CdO (Fm-3m), (110) surface, 8.3 Å film; r2SCAN+rVV10; calculated E_g 0.0 eV; vs observed: bulk CdO (Fm-3m): optical gap 2.5 eV
α-vanadium pentoxide (010) surface (Pmmn, #59), 11.7 Å film; HSE06; calculated E_g 2.6 eV; vs observed: bulk V2O5 (orthorhombic layered (Pmmn)): optical gap 2.3 eV (single crystal, 300 K, transmission EELS)
BaN2 (C2/c), (010) surface, 4.4 Å film; GGA-PBEsol; calculated E_g 0.0 eV
cubic strontium fluoride (311) surface (Fm-3m, #225), 10.6 Å film; HSE06@PBE; calculated E_g 7.4 eV